Simulation summary

Sm2Sb3Te in P4mm, No. 99 by DFT (r2SCAN) -> volume 29.1 Å³ per atom
AlInBeAu2 in P63mc, No. 186 by DFT (r2SCAN) -> volume 18.5 Å³ per atom
silver chromium diselenide (AgCrSe2) in R3m, No. 160 by DFT (r2SCAN) -> volume 21.2 Å³ per atom [measured: volume 20.74 Å³/atom (300 K, diffraction)]
Ag2K5Se2Cl3 in I4/mmm, No. 139 by hybrid DFT (HSE06) -> calculated band gap 1.80 eV